First-principles data

* LaYAl2O6 [R32], +2.4% uniaxial strain along [0001]: GGA-PBEsol CBM effective mass 1.27 m_0
* In5AlSb6 [Cm], +0.75% strain applied along the [010] axis: GGA-PBE maximum first-shell bond length around antimony 2.905 Å, mean lateral strain ε_lat -0.269 %
* BaAu2 [P6/mmm]: GGA-PBEsol (remark: doubtful) near-Fermi-level density of states (DOS, window half-width ≈ 0.2 eV) 0.311 states/eV per atom, average electron speed at the Fermi level 6.848 10⁵ m/s
* SnSe, sheet, strained -2% along both in-plane axes: GGA-PBE (remark: doubtful: the k-points may have missed a band edge, or a crossing of bands) VBM depth below vacuum 3.89 eV
* Sr2AsNbO6 [P4/mmm]: SevenNet-l3i5 (machine-learned potential) bulk modulus K 124 GPa
* MgLu2Al [Fm-3m]: GGA-PBEsol formation enthalpy -0.24 eV atom⁻¹
* WO3 [Pm-3m], -1% strain applied along the [110] axis: GGA-PBE average volume per atom 13.8 Å3/atom [measured: unstrained WO3 (P21/c): volume 13.22 Å³/atom (diffraction)]
* LiNbS3 [R3c]: PET-MAD-S 1.6 (machine-learned potential) (remark: without LO-TO splitting) highest Γ-point phonon frequency 450 cm-1
* β-NiZn [Pm-3m]: GGA-PBE near-Fermi-level density of states (DOS, window half-width ≈ 0.2 eV) 0.606 states/eV per atom, average electron speed at the Fermi level 4.678 10⁵ m/s
* HfSnS2Se2, sheet, strained +1.6% along both in-plane axes: SevenNet-l3i5 (machine-learned potential) strain energy 4.329 meV atom⁻¹, average in-plane stress (tensile positive) 1.023 N/m
* AgCdVO4 [Pnma], -1.2% strain applied along the [001] axis: PBE+U calculated energy gap 1.87 eV
* WRe2S3Se3, sheet, strained -1% along both in-plane axes: GGA-PBE (remark: doubtful) VBM depth below vacuum 4.43 eV
* hcp Zn, (11-20) biaxial strain, ε = +2.25%: SevenNet-l3i5 (machine-learned potential) strain energy 3.752 meV atom⁻¹, average in-plane normal stress (+ tensile, − compressive) 1.708 GPa
* NbZr3O8 [P-4m2]: RPBE (remark: doubtful) near-Fermi-level density of states (DOS, window half-width ≈ 0.4 eV) 0.256 states/eV per atom
* V3Te4 [P63/m]: GGA-PBE average volume per atom 23.4 Å3/atom [measured: V3Te4 (C2/m): volume 22.29 Å³/atom (diffraction)]
* Sn3S5Se [P3m1], -1% uniaxial strain along [11-20]: PBE0@PBE calculated E_g (direct) 2.613 eV
* GeBi3SbSe7 [P3m1]: LDA (remark: doubtful: the gap is so narrow that the bands may be inverted) CBM effective mass 0.13 m_0
* NbO2 [I41/a], -0.8% uniaxial strain along [001]: r²SCAN unit cell dimension a 9.712 Å, lattice parameter c 5.944 Å, mass density 5.919 g/cm3, mean nearest-neighbor separation 1.953 Å, minimum first-shell coordination distance d_min of O 1.926 Å, maximum first-shell bond length around oxygen 2.172 Å [measured: unstrained NbO2 (tetragonal, I41/a): density 5.9 g/cm³ (theoretical density)]
* Zr3Si3N8 [P-6], on the lattice of Ti3Si3N8: GGA-PBE mean nearest-neighbor separation 1.807 Å, ⟨d⟩ from the Zr site to its 4 NNs 2.047 Å
* Ti2W2CoCu3 [I4mm]: MACE-MPA-0 (machine-learned potential) bulk modulus K 192 GPa
* AgAl7 [R-3m]: PET-OMat-S (machine-learned potential) average volume per atom 16.6 Å3/atom
* BiRuFe2O6 [R3]: MACE-MPA-0 (machine-learned potential) average volume per atom 12.4 Å3/atom
* CdZnO2 [P3m1], external pressure of 10 GPa: HSE06 calculated energy gap 1.49 eV
* InGa5Al2S8 [P3m1]: PBE+D3(BJ) calculated E_g (direct) 1.450 eV
* Ge2SbAsTe5 [P3m1], -2.4% strain applied along the [1-100] axis: HSE06@PBE (remark: doubtful: the step to a band edge, which was taken from another method's bands, may not hold here) calculated E_g (direct) 0.338 eV
* GeBi2STe3 [R3m]: LDA (remark: without LO-TO splitting) highest Γ-point phonon frequency 210 cm-1
* Fe2O3 [R-3c], (0001) biaxial strain, ε = -3%: GGA-PBEsol out-of-plane strain ε_⊥ for the (0001) orientation 3.719 %
* WMoN2 [P-3m1]: GGA-PBEsol average volume per atom 9.8 Å3/atom
* PtAg3 [Pm-3m], (001) biaxial strain, ε = +1.5%: GGA-PBEsol near-Fermi-level density of states (DOS, window half-width ≈ 0.2 eV) 0.330 states/eV per atom, average electron speed at the Fermi level 8.554 10⁵ m/s, strain energy 2.593 meV atom⁻¹, average in-plane normal stress (+ tensile, − compressive) 1.566 GPa
* LiNiAl2 [Fm-3m], external pressure of 2 GPa: MACE-MPA-0 (machine-learned potential) average volume per atom 12.4 Å3/atom
* chalcopyrite NaPN2, (001) biaxial strain, ε = -1.6%: GGA-PBE CBM effective mass 0.81 m_0
* CoNiSbI [P3m1]: rev-vdW-DF2 calculated energy gap 0.00 eV